Computed values

compound, space group, system, method, remark, calculated Eg (direct) [eV], observed
InSbSeTe2, -, "2D form, both in-plane lattice constants changed by +0.5%", HSEsol, -, 1.152, -
TiNiSi, F-43m, -, PBEsol, -, 1.286, -
LaAlO3, I4/mcm, -, PBE0, -, 5.829, "LaAlO3 (perovskite, R-3c): band gap = 5.6 eV"
BiSbS3, -, "sheet, +3% biaxial strain in its plane", LDA, -, 1.103, -
LiNbS3, R3c, -, WC, -, 0.971, -
calcite CaCO3, R-3c, -, PBEsol, -, 5.097, -
ordered In0.5Al0.5N, I-42d, -, PW91, -, 1.306, "In0.5Al0.5N (alloy, wurtzite, P63mc): optical gap = 2.56 eV (film, sputtered on sapphire, degenerate n-type 10^20-10^21 cm-3, Burstein-Moss shifted)"
t-Te, -, biaxially strained by +2% in the (0001) plane, PBEsol, doubtful: the gap is so narrow that the bands may be crossed or inverted, 0.103, unstrained Te (P3221): band gap = 0.33 eV